Crystal & Space group & System & lab value & Method & Result \\
\hline
Ni₃AuCu₂Sn₂ & Amm2 & +2% uniaxial strain parallel to [001] & - & r2SCAN meta-GGA & longest Cu–X distance (X = first-shell neighbor) 3.088 angstrom; average lateral strain -0.684 % \\
krypton & P6₃/mmc & - & Kr (P63/mmc): a = 4 Å (film, 26 K); Kr (fcc, Fm-3m): density = 3.07 g/cm³ & HSE06+D3 & a-axis length 4.289 angstrom; density 2.497 g/cm3; mean NN distance 4.286 angstrom; shortest Kr nearest-neighbor distance 4.286 angstrom \\